DFT results

We ran HSE06 on the (110) surface of Cs2AgRhF6 [Fm-3m] (9.3 Å slab) and found that its computed smallest direct gap is 2.887 eV.

When a freestanding sheet of W3Mo2S5Se5 [Cm] (1L nanosheet) is calculated with HSE06+D3(BJ), the computed smallest direct gap is 2.066 eV and the hole mass (harmonic mean over directions) is 0.430 m_e.

We ran TASK on the (110) surface of chalcopyrite lithium aluminum ditelluride (15.7 Å slab) and found that its computed smallest direct gap is 3.296 eV.

When the (11-20) surface of Na6AsBi [P-6m2] (13.1 Å slab) is calculated with HSE06, the computed smallest direct gap is 0.377 eV.

When the (11-20) surface of Cd4ZnS4Te [R3m] (6.2 Å film) is calculated with vdW-DF-cx, the computed smallest direct gap is 1.819 eV.

When the (11-20) surface of B5SbAs4 [R3m] (6.9 Å slab) is calculated with HSE06, the computed smallest direct gap is 1.514 eV.

When the (100) surface of SnGe2 [I-4m2] (film thickness: 6.3 Å, termination: H) is calculated with HSE12+SOC, the computed smallest direct gap is 1.607 eV.

When RaAg2SiSe4 [I222] is calculated with r²SCAN, the computed smallest direct gap is 1.254 eV.

When a freestanding sheet of SiS (silicon(II) sulfide) [Cmc21] (1L nanosheet) is calculated with HSE06+D3, the computed smallest direct gap is 1.076 eV.

We ran BEEF-vdW on the (100) surface of CoPSe (cobalt phosphoselenide) [P21/c] (16.6 Å slab) and found that its computed smallest direct gap is 0.594 eV.

We ran HSE06 on the (100) surface of Cd2SnGeP4 [I-4] (11.6 Å film) and found that its computed smallest direct gap is 1.523 eV.

When the (101) surface of PtTe [P42/mmc] (10.2 Å slab) is calculated with HISS, the computed smallest direct gap is 1.086 eV.

We ran HSE06+D3(BJ) on Sn4PtS10 [C2/m] (remark: doubtful: differences from other cells or methods may come from unequal k-meshes, smearings or other settings) and found that its computed smallest direct gap is 2.338 eV.

When ordered Si0.5Ge0.5 [C2/m] is calculated with HSE06@PBE, the computed smallest direct gap is 1.397 eV.

We ran HSE12 on BiSeBr [P63mc] and found that its computed smallest direct gap is 2.231 eV. As measured, BiSeBr (Pnma) has a smallest direct gap of 1.54 eV (film, room-temperature photoluminescence peak).

We ran vdW-DF-cx on the (110) surface of ordered Cd0.75Hg0.25Se [Pmc21] (11.3 Å slab) and found that its computed smallest direct gap is 1.028 eV.

When InGa3BP5 [R3m] is calculated with HSE06, the computed smallest direct gap is 0.862 eV.

We ran HSE06 on the (100) surface of ordered Cd0.2Hg0.8Te [Imm2] (9.2 Å slab) (remark: doubtful: the cells may differ in a second way, such as a distortion that only some of them made, so their differences needn't come from the stated change) and found that its computed smallest direct gap is 1.430 eV. Experiment gives bulk Cd0.2Hg0.8Te (alloy, F-43m) a band gap of 0.16 eV (298 K, optical absorption).

When ZrO2 (zirconium(IV) oxide) [C2/m] is calculated with LDA, the computed smallest direct gap is 4.350 eV. As measured, ZrO2 (monoclinic, P21/c) has a smallest direct gap of 5.3 eV (electron energy loss spectroscopy).

When the (11-20) surface of Na3LaCl6 [R-3] (3.5 Å film) is calculated with GGA-PBEsol, the computed smallest direct gap is 4.483 eV.

When a freestanding sheet of Bi2Te3 (dibismuth tritelluride) [R3m] (1L nanosheet) is calculated with HLE17, the computed smallest direct gap is 1.502 eV. Experimentally, bulk Bi2Te3 (R-3m) has a smallest direct gap of 0.18 eV.

When the (110) surface of ScSeS [P-1] (11.5 Å slab) is calculated with HSE06, the computed smallest direct gap is 2.277 eV.

When Rb4Au2O [C2/m] is calculated with HISS+SOC, the computed smallest direct gap is 2.050 eV and the hole mass (harmonic mean over directions) is 1.363 m_e.

We ran HSE06 on the (010) surface of Sc4S5Se [C2/m] (3.7 Å film) and found that its computed smallest direct gap is 2.677 eV.

We ran HSE06 on the (100) surface of NaMg2AlSe4 [I-42m] (15.7 Å film) and found that its computed smallest direct gap is 2.559 eV.

When Ga2AlSb3 [Cmc21] is calculated with HSEsol, the computed smallest direct gap is 0.941 eV.

We ran HSE12 on the (11-20) surface of BaZnOS (barium zinc oxysulfide) [P3m1] (8.0 Å slab) and found that its computed smallest direct gap is 3.905 eV.

When HfSnPtSe6 [Cm] is calculated with HSE06+D3, the computed smallest direct gap is 1.790 eV.

We ran r²SCAN on the (100) surface of GaAl4AsSb4 [Imm2] (6.4 Å slab) and found that its computed smallest direct gap is 0.577 eV.

We ran HSE06 on the (100) surface of ordered PbSe0.5Te0.5 [Pmn21] (6.8 Å slab) and found that its computed smallest direct gap is 1.376 eV. As measured, bulk PbSe0.5Te0.5 (alloy, Fm-3m) has a band gap of 0.3 eV (300 K, optical gap).

When the (100) surface of Ag2AlBO4 [I-4] (4.8 Å slab) is calculated with HSE12s, the computed smallest direct gap is 3.671 eV.

When a freestanding sheet of Hf3Ti2S2Se8 [C2/m] (2-layer-thick film) is calculated with rev-vdW-DF2 (remark: doubtful: the gap is so narrow that the bands may be crossed or inverted), the computed smallest direct gap is 0.104 eV.